formula & symmetry & system & measured & method & remark & cell volume per atom [A^3/atom] \\
\hline
rhombohedral Ag$_{2}$SeP & R$\bar{3}$m & external pressure of 2.5 GPa & - & PET-OMAD-S (machine-learned potential) & doubtful: it relaxed to a cell whose proportions differ from the given one's by over 8% & 18 \\
orthorhombic InB$_{7}$N$_{8}$ & Amm2 & external pressure of 4 GPa & - & GFN1-xTB (tight binding) & - & 9 \\
hexagonal CuBe$_{4}$P$_{3}$ & P$\bar{6}$m2 & external pressure of 1 GPa & - & PET-OMat-S (machine-learned potential) & - & 13 \\
orthorhombic LiGaAsCl & I2$_{1}$2$_{1}$2$_{1}$ & +2% equibiaxial strain in (010) & - & PBE & - & 24 \\
Na6GeS & P-6m2 & at 2 GPa & - & PBEsol & - & 23 \\
cubic La$_{2}$TiCoO$_{6}$ & Fm$\bar{3}$m & - & - & PET-OMat-S (machine-learned potential) & - & 12 \\
PbSi3 & R3m & - & - & SCAN & - & 24 \\
orthorhombic In$_{4}$TeSe$_{2}$S & Fmm2 & -1% equibiaxial strain in (001) & - & r2SCAN & - & 29 \\
cubic FeCo$_{3}$ & Pm$\bar{3}$m & - & - & r2SCAN+rVV10 & - & 11 \\
cubic InN & - & - & InN (P63mc): volume 15.39 Å³/atom (diffraction) & PBE+D3(BJ) & - & 16 \\
monoclinic Li$_{2}$Mn$_{2}$CoO$_{8}$ & C2/m & -2% equibiaxial strain in (001) & - & MACE-MPA-0 (machine-learned potential) & - & 10 \\
In5P2As2Sb & I-4m2 & - & - & GFN1-xTB (tight binding) & - & 29 \\
HfZr2N3 & P-3m1 & +0.75% uniaxial strain along [0001] & - & PBE & - & 12 \\
orthorhombic Sr$_{2}$CuO$_{3}$ & Immm & - & volume 14.54 Å³/atom (diffraction) & SevenNet-0 (machine-learned potential) & - & 15 \\
inverse spinel Cd$_{2}$SnO$_{4}$ & Imma & - & Cd2SnO4 (Pbam): volume 12.51 Å³/atom (diffraction) & PBE & - & 15 \\
monoclinic ScGaInAlO$_{6}$ & Cm & - & - & PBEsol & - & 12 \\